Calculated properties

1. Ag1 Hf2 Zn2 in P4/mbm, tetragonal: r2SCAN meta-GGA calculated electronic band gap 0.0 eV
2. Co1 Pt3 in P-6m2, hexagonal, manganese-on-cobalt substitution, 1 out of 9: r2SCAN meta-GGA DOS within ~0.4 eV of EF 0.816 states/eV per atom, near-EF spin polarization -23.87 %, highest spin magnetic moment among all atomic sites 3.977 μB
3. 4H-carborundum in P6_3mc, hexagonal, tin-on-carbon substitution (site 2 of 2), 1 out of 36: MS1 (remark: doubtful: it includes the strain energy of another functional's geometry) ΔE_sub 8.4 eV
4. Ca2 N4 Sr1 W1 in Pmn2_1, orthorhombic, barium-on-strontium substitution, 1 out of 4: HSE06 hybrid DFT calculated width of the largest electronic gap close to EF 3.694 eV, calculated energy gap between occupied and unoccupied states 3.694 eV
5. H6 K1 Mn1 Na1 in F-43m, cubic: DFT-LDA V/N 12 Å^3/atom
6. tin(IV) oxide (SnO2) in P6_3/mmc, hexagonal: r2SCAN meta-GGA V/N 29 Å^3/atom; vs experimental value: SnO2 (P42/mnm): volume 11.92 Å³/atom (diffraction)
7. Ge1 Ru4 Sn1 Zn2 in P4/mmm, tetragonal, neutral germanium antisite on the zinc site (8-fold site), 32-atom supercell, referenced to the pure elements: PET-OMAD-S (machine-learned potential) energy of formation -0.9 eV
8. Sc2 Sn1 Zn2 in P4/mbm, tetragonal, neutral vacancy on the scandium sublattice, 30-atom supercell, referenced to the pure elements: r²SCAN+SOC (remark: doubtful: it includes the strain energy of another functional's geometry) energy of formation 3.1 eV
9. Ge1 In1 Mg2 Sr1 in I4mm, tetragonal, lead-on-magnesium substitution, 1 out of 10: DFT (PBEsol) DOS within ~0.4 eV of EF 0.377 states/eV per atom
10. Ba2 Ga3 Si1 Zn4 in P-4m2, tetragonal, neutral vacancy on the gallium sublattice (4-fold site), 30-atom supercell, referenced to the pure elements: r2SCAN meta-GGA energy of formation 0.4 eV
11. potassium calcium trichloride (KCaCl3) in Cmcm, orthorhombic, bismuth-on-calcium substitution, 1 out of 6: r2SCAN meta-GGA ΔE_sub 6.4 eV
12. C1 Mn2 Sc1 Si2 Y1 (010) surface in Cm, monoclinic, 9.2 Å thick: PET-OMat-S (machine-learned potential) E_surf 1.9 J/m2
13. Br6 Ge1 Pb2 in P-31m, trigonal, freestanding sheet, thickness of 4 layers: HSE03 calculated lowest direct bandgap 2.843 eV, directional harmonic mean hole mass ⟨1/mh*⟩⁻¹ 1.665 mₑ
14. titanium digermanide (TiGe2) in P6_222, hexagonal, (0001)-oriented surface, 11.3 Å thick: DFT-LDA E_surf 1.8 J/m2
15. C3 Hf3 N1 Zr1 in Cm, monoclinic, sulfur-on-nitrogen substitution (next to 3 Hf and 3 Zr), 1 out of 6: OFR2 (remark: doubtful: it includes the strain energy of another functional's geometry) ΔE_sub 1.8 eV
16. Ga2Al3As4Sb in Imm2: HSE06 hybrid DFT a-axis lattice constant 4.090 Å, unit-cell parameter b 4.090 Å, unit-cell edge length c 28.83 Å, ρ 4.420 g cm⁻³, mean nearest-neighbour (NN) spacing 2.488 Å, shortest nearest-neighbor distance 2.473 Å
17. Ca3 Ga4 P8 Sr3 in C2, monoclinic: HSE06 hybrid DFT calculated electronic band gap 1.7 eV
18. nickel disulphide (NiS2), (100) slab, approximately 9 Å thick, with O on the outermost S sites: r2SCAN meta-GGA calculated electronic band gap 0.0 eV
19. Co2 Sn1 Ti1 (110) surface in P4/mmm, tetragonal, 8.7 Å thick: r2SCAN meta-GGA DOS within ~0.2 eV of EF 0.538 states/eV per atom, near-EF spin polarization -5.25 %
20. Al1 As5 Ga4 (100) surface in Imm2, orthorhombic, 8.1 Å thick: MACE-MPA-0 (machine-learned potential) E_surf 0.6 J/m2
21. Ca1 Ir2 Ti2 (100) surface in I4/mmm, tetragonal, 4.2 Å thick: r2SCAN meta-GGA DOS within ~0.2 eV of EF 0.907 states/eV per atom
22. Ag1 Pd2 Sc4, (0001) slab, thickness t ≈ 15 Å (ordered-cell indices), Lu substitution at the outermost Sc sites: optB88-vdW calculated electronic band gap 0.0 eV
23. P2 Sb2 Sc5 Se1 in C2/m, monoclinic: DFT (PBEsol) formation enthalpy -1.3 eV/atom
24. Ge1 Ni1 Y2 in P2_1/m, monoclinic: PET-OMat-S (machine-learned potential) V/N 22 Å^3/atom
25. I5 In4 Tl1 in Immm, orthorhombic: DFT (PBEsol) (remark: doubtful) directional harmonic mean hole mass ⟨1/mh*⟩⁻¹ 0.217 mₑ
26. Ag1 Cu2 Pt1 (11-20) surface in R-3m, rhombohedral, 5.4 Å thick: BEEF-vdW work function 4.8 eV
27. In4 Mn1 Ru3 Sn4 in P4, tetragonal: MACE-MPA-0 (machine-learned potential) B0 76 GPa
28. Cr1 Mo4 W4 (010) surface in Fmmm, orthorhombic, 18.7 Å thick: HSE06 hybrid DFT calculated electronic band gap 0.0 eV
29. spinel zinc aluminum selenide: r2SCAN meta-GGA V/N 21 Å^3/atom; vs experimental value: ZnAl2Se4 (I-4): volume 23.58 Å³/atom (diffraction)
30. C15 NbCr2 in Fd-3m, Cu substituting for Cr, 1 in 16: vdW-DF-cx (remark: doubtful: it includes the strain energy of another functional's geometry) ΔE_sub 0.6 eV
31. O4 Sb1 V1 in Pbcn, orthorhombic: HSE06 hybrid DFT calculated electronic band gap 3.4 eV
32. Sr3Pd4Sb4 in Pmmm, neutral Pd-on-Sb antisite (10-fold site), 33-atom cell: r²SCAN+SOC DOS within ~0.4 eV of EF 0.334 states/eV per atom